{"compound": "Ti2Si", "space_group": "R-3m, No. 166", "method": "GGA-PBE", "theoretical density [g/cm3]": 3.915, "mean nearest-neighbour distance [Å]": 2.476, "unit-cell parameter a [Å]": 3.581, "c-axis length [Å]": 14.19, "mean distance between the silicon site and the 6 closest atoms [Å]": 2.476}
{"compound": "GaN", "system": "+1.5% uniaxial strain along [11-20], other dimensions held", "method": "Tersoff (force field)", "lowest Γ-point phonon frequency excluding acoustic modes (imaginary reported as negative) [cm-1]": 152.8}
{"compound": "In6Se", "space_group": "R-3m", "method": "GGA-PBEsol", "average volume per atom [Å³ per atom]": 33.1}
{"compound": "MnBr2", "space_group": "C2/m, No. 12", "method": "r²SCAN+rVV10", "remark": "doubtful", "electron effective mass [m_0]": 1.69}
{"compound": "WHf3O8", "space_group": "P2/m", "system": "on the lattice of WRu3O8", "method": "GGA-PBEsol", "density of states N(E) averaged over approximately E_F ± 0.4 eV [states/eV per atom]": 0.372}
{"compound": "tetragonal Zn3P2", "system": "-1% biaxial strain in the (001) plane", "method": "GGA-PBEsol", "average volume per atom [Å³ per atom]": 17.7, "experiment": "unstrained Zn3P2 (P42/nmc): volume 18.59 Å³/atom (diffraction)"}
{"compound": "LaLuAl2O6", "space_group": "I-42m, No. 121", "system": "+3% biaxial strain in the (001) plane", "method": "GGA-PBE", "electron effective mass [m_0]": 0.85}
{"compound": "Ca3Ga", "space_group": "Fm-3m", "system": "at 4 GPa", "method": "GGA-PBEsol", "density of states N(E) averaged over approximately E_F ± 0.2 eV [states/eV per atom]": 0.732, "Fermi-surface average of v_F [10⁵ m/s]": 3.456}
{"compound": "Cu4InGa3O8", "space_group": "P-3m1, No. 164", "system": "+0.75% shear strain between [11-20] and [0001]", "method": "CHGNet 0.3.0 (machine-learned potential)", "energy difference ΔE with respect to the unstrained lattice [meV/atom]": 0.033, "tangential stress [GPa]": 0.113}
{"compound": "ZrC", "space_group": "P63mc, No. 186", "system": "started as P63mc (form 2)", "method": "GGA-PBEsol", "theoretical density [g/cm3]": 5.381, "mean nearest-neighbour distance [Å]": 2.172, "unit-cell parameter a [Å]": 3.633, "c-axis length [Å]": 16.73, "shortest Zr–X distance (X any atom) [Å]": 2.142, "experiment": "ZrC (face-centred cubic, Fm-3m): density 6.66 g/cm³ (theoretical (full) density)"}
{"compound": "Co3Ge2", "space_group": "P-6m2, No. 187", "system": "-1.5% uniaxial strain along [0001]", "method": "optB88-vdW", "theoretical E_g [eV]": 0.00}
{"compound": "Pd3Ni3GeSi2", "space_group": "P-6, No. 174", "method": "GGA-PBE", "unit-cell parameter a [Å]": 6.221, "c-axis length [Å]": 3.528, "theoretical density [g/cm3]": 8.763, "mean nearest-neighbour distance [Å]": 2.399, "shortest bond length from Si to its first coordination sphere [Å]": 2.351, "first-shell Si bond distance (max.) [Å]": 2.528}